DFT results

formula	symmetry	theory	cell volume per atom [A^3/atom]	experiment
Br2La2S	#166	rev-vdW-DF2	30.1	-
Hf2O6Ti	#60	r2SCAN+rVV10	11.3	-
HfNi2Si3	#139	r2SCAN	13.8	-
Lu5SbTe5	C2/m	r2SCAN	29.8	-
2H delafossite silver cobaltite	-	r2SCAN+rVV10	10.8	-
B2CoO6Sr2	#12	r2SCAN	11.4	-
P11Tl3	#60	r2SCAN	27.4	-
La3RbSe4	#194	r2SCAN+rVV10	30.8	-
TlBiS2 (thallium bismuth disulfide)	#166	HSE06+D3	25.8	volume 26.59 Å³/atom (295 K, diffraction)
O5SbV	#15	r2SCAN+U	13.8	-
α-As3V4	-	r2SCAN	15.3	As3V4 (C2/m): volume 15.09 Å³/atom (diffraction)
Li2MnSe4Sn	#82	r2SCAN	25.6	-